DFT results

Crystal	Symmetry	Case	experimental value	Method	Result
tetragonal Ga2Ge2Li	I-42d	-	-	r²SCAN	theoretical bandgap 0.0 eV
cubic HfPd6Y (100) surface	Fm-3m	-	-	r²SCAN	surface energy σ 1.9 J/m^2
monoclinic ordered Cs0.25Rb0.75IrTaO6	C2	-	-	r²SCAN	modulus of rigidity (G) 79 GPa; elastic modulus 195 GPa
orthorhombic InMg2SbSe2	Imm2	donors: 5, acceptors: 5, bias: 0.3	-	HSE06 with spin-orbit coupling, on the junction's k-mesh	theoretical junction material's electronic gap including spin–orbit effects 1.68 eV
orthorhombic TaW (151) surface	Cmmm	-	-	r²SCAN	surface energy σ 3.4 J/m^2
trigonal Hf(SeO3)2 (hafnium selenite)	P-3	-	-	HSE06	theoretical bandgap 5.2 eV
NaCu3Ti2O6	C2/m	-	-	r2SCAN+U	net magnetization 0.0 Bohr magnetons per atom
Sc2SeS2	Immm	-	-	r²SCAN	net magnetization 0.0 Bohr magnetons per atom
monoclinic Cu2GeTe4Zn	Pc	-	-	r2SCAN+rVV10	modulus of rigidity (G) 27 GPa; elastic modulus 70 GPa
orthorhombic FeMnSi4	Cmce	-	-	r²SCAN	modulus of rigidity (G) 128 GPa; elastic modulus 309 GPa
orthorhombic Ga2GeN4Zn	Pmn21	-	Ga2GeN4Zn (alloy, P63mc): band gap 3.02 eV	HSE06	theoretical minimum direct band gap 3.23 eV; theoretical energy gap including spin-orbit interaction 3.23 eV
triclinic MgO6V3	P1	-	-	r2SCAN+U	ρ 4.05 g cm⁻³; decomposition energy (negative if stable) 95 meV atom⁻¹